Computed values

formula & space group & case & expt. & theory & remark & result \\
\hline
CdMg$_2$S$_2$Te & Cmc2$_1$, orthorhombic & +1.5% biaxial strain in the (001) plane & - & PET-OMAD-S+D3(BJ) (machine-learned potential) & - & energy relative to the unstrained cell 2.839 meV/atom; mean in-plane stress, positive in tension 1.165 GPa \\
L12 FeNi$_3$ & - & +4.5% biaxial strain in the (111) plane, other dimensions held & - & PBEsol+DMFT & - & theoretical band gap 0.00 eV \\
Gd$_2$MoO$_2$ & I4/mmm, tetragonal & +2% uniaxial strain along [001] & - & DFT-r2SCAN & - & net moment 3.61 μB per atom \\
Mn2C & Pnnm & spins 90° spiral & - & DFT (LDA) & doubtful & volume 8.8 Å³ per atom \\
AlB2 & P6/mmm & - & bulk modulus = 170 GPa & vdW-DF3-opt2 & - & bulk modulus 184 GPa \\
BeCu2GeS4 & I-4 & -1.5% biaxial strain in the (001) plane & - & evGW@r2SCAN & - & theoretical smallest direct gap 2.570 eV; median energy of the optical transitions 6.821 eV \\
CuSSb & Pmn2$_1$, orthorhombic & on the lattice of CuSbSe & - & r2SCAN-L & - & theoretical band gap 0.00 eV \\
AgAl$_2$AsSe$_2$ & I$\bar{4}$m2, tetragonal & - & - & DFT-r2SCAN & - & hole mass (harmonic mean over directions) 0.401 m_e; shear modulus (Hill average) 23.63 GPa; Young's modulus (Hill average) 63.14 GPa; elastic constant C11 111.4 GPa; elastic constant C12 28.94 GPa \\
Fe$_4$GaIn$_3$Ir$_8$ & Pm$\bar{3}$m, cubic & - & - & MACE-MPA-0 (machine-learned potential) & - & lowest optical phonon at the zone centre (negative if imaginary) 53.19 cm⁻¹ \\
C$_{18}$H$_{10}$Cl$_2$O$_2$S$_2$ & P$\bar{1}$, triclinic & -3.6% uniaxial strain along [100], other dimensions held & unstrained C18H10Cl2O2S2 (P-1): optical gap = 2.08 eV (295 K, optical spectroscopy) & LAK & - & theoretical band gap 1.45 eV \\
B$_2$In$_5$N$_8$Sc & P3m1, trigonal & - & - & DFT-r2SCAN & - & hole mass (harmonic mean over directions) 0.348 m_e \\
Co$_4$Ge$_4$TiV$_3$ & Pm, monoclinic & - & - & MACE-MPA-0 (machine-learned potential) & - & shear modulus (Hill average) 63.39 GPa; Young's modulus (Hill average) 170.0 GPa; Poisson's ratio (Hill average) 0.341; longitudinal speed of sound in a polycrystal 5.879 km/s; transverse speed of sound in a polycrystal 2.888 km/s; elastic Debye temperature 408.2 K \\
In5AlN4P2 & P3m1 & - & - & PET-OMat-S (machine-learned potential) & without LO-TO splitting & top optical phonon 692 cm⁻¹ \\
Ag$_3$HfRhTi & P4mm, tetragonal & - & - & DFT (LDA) & - & density of states within about 0.2 eV of the Fermi level 0.669 states/eV per atom; spin polarisation near the Fermi level 18.78 %; largest spin moment on one atom 0.304 μB \\
CdHg$_3$In$_4$La$_4$Mg$_4$ & P$\bar{4}$3m, cubic & - & - & DFT-HSE06 & - & lowest optical phonon at the zone centre (negative if imaginary) 30.63 cm⁻¹ \\
BiNa$_2$Rb & Cmcm, orthorhombic & - & - & DFT-HSE06 & - & theoretical band gap 0.00 eV \\
Sb$_4$SiTe$_7$ & P$\bar{3}$m1, trigonal & - & - & DFT (LDA) & doubtful: it includes the strain energy of another functional's geometry & energy of formation -0.05 eV per atom \\
Ti$_7$W$_6$ & R$\bar{3}$m, rhombohedral & - & - & DFT-r2SCAN & - & density of states within about 0.4 eV of the Fermi level 1.078 states/eV per atom \\
Au$_2$CdGeS$_3$Se & Cm, monoclinic & - & - & PET-OMat-S (machine-learned potential) & - & energy of formation -0.23 eV per atom \\
C$_7$H$_6$N$_4$O & P$\bar{1}$, triclinic & - & - & r2SCAN+rVV10 & - & volume 10.1 Å³ per atom \\
O$_8$P$_2$Zn$_3$ & P$\bar{1}$, triclinic & - & O8P2Zn3 (C2/c): volume = 12.80 Å³/atom (diffraction) & MACE-MPA-0 (machine-learned potential) & - & volume 11.8 Å³ per atom \\
MgS$_6$Zn$_5$ & P3m1, trigonal & - & - & MACE-MPA-0 (machine-learned potential) & - & energy of formation -0.91 eV per atom \\
SBN50 (BaSrNb$_4$O$_{12}$) & P2/m, monoclinic & +2.4% biaxial strain in the (100) plane & - & DFT-r2SCAN & - & volume 13.9 Å³ per atom \\
Ag$_3$Al$_2$InSe$_6$ & I2$_1$2$_1$2$_1$, orthorhombic & - & - & MACE-MPA-0 (machine-learned potential) & - & bulk modulus 47 GPa \\